Experimentally, unstrained BaO2 (I4/mmm) has a volume of 16.52 Å³/atom (diffraction). LDA gives tetragonal BaO2 (space group I4/mmm) (+1.5% uniaxial strain along [110]) an atomic volume of 15.7 A^3/atom.
PBEsol+SOC predicts that Bi3FeO (space group #221) (on the lattice of Bi3GaO) has a D(E) averaged from about 0.2 eV below to about 0.2 eV above EF of 1.483 states/eV per atom, a maximum spin magnetic moment on a single atom of 3.145 μ_B and a maximum on-site orbital magnetic moment (absolute value) of 0.270 μ_B.
r2SCAN predicts that Ca2CuB (space group R3m) has a theoretical density of 2.772 g cm⁻³, an average nearest-neighbor distance ⟨dNN⟩ of 2.525 Å, a length of lattice vector a of 3.810 Å, a unit cell dimension c of 22.08 Å and an average distance from the Cu site to its 3 nearest neighbors of 2.200 Å.
PET-OMat-S (machine-learned potential) gives Mg3SnS2Te2 (space group P3m1) (at 6 GPa) a lowest zone-center optical phonon frequency (negative if imaginary) of -43.13 cm^-1.
HSE06+D3(BJ) predicts that TaMo3S4Se2Te2 (space group #156) has a heat of formation of -0.83 eV atom⁻¹.
optB88-vdW gives AuCuGaAl (space group #67) (on the lattice of IrCuGaAl) a D(E) averaged from about 0.2 eV below to about 0.2 eV above EF of 0.385 states/eV per atom.
r2SCAN predicts that tetragonal PbTiO3 has a theoretical energy gap of 2.12 eV.
In the lab, LiPN2 (I-42d) shows a volume of 9.31 Å³/atom (diffraction). PET-OMat-S+D3(BJ) (machine-learned potential) predicts that LiPN2 (space group #122) has an atomic volume of 9.1 A^3/atom.